First-principles data

Formula; Space group; System; Method; Result; lab value
hexagonal LiO; P63/mmc; -1.5% uniaxial strain along [11-20]; DD-RSH-CAM; calculated smallest direct gap 6.957 eV; unstrained LiO (P63/mmc): optical gap = 3.0 eV (powder, 295 K, UV/Vis diffuse reflectance)
Au2HgSiS3Te; Cm; +2.25% biaxial strain in the (001) plane, other dimensions held; HSE06 hybrid DFT; "calculated smallest direct gap 1.102 eV; energy relative to the unstrained cell 3.900 meV/atom; mean in-plane stress, positive in tension 0.975 GPa"; -
LiCuGa2Se4; I-42m; +0.5% uniaxial strain along [100]; HSE06 hybrid DFT; "calculated smallest direct gap 1.585 eV; energy relative to the unstrained cell 0.077 meV/atom; uniaxial stress, positive in tension 0.216 GPa"; -
rhombohedral AlSiTe; No. 166; strained +4.5% in shear between [11̄00] and [0001]; r2SCANh; calculated smallest direct gap 2.028 eV; -